First-principles data

chalcopyrite CuInS2 in I-42d by PET-OMat, harmonic, on a structure that the potential relaxed and DFT didn't (remark: without LO-TO splitting) => highest phonon wavenumber at q = 0 (without LO–TO splitting) 302 1/cm [measured: highest zone-centre phonon 328 cm⁻¹ (infrared spectroscopy)]
olivine Co2SiO4 by DFT (r2SCAN) => energy of cohesion 5.56 eV atom⁻¹
LaTe3 in Cmcm by DFT (PBEsol) => volume 31.4 A^3/atom
brown phase BaNd2CuO5 by HSE06+D3 (remark: 4f levels left out) => calculated minimum direct band gap 3.85 eV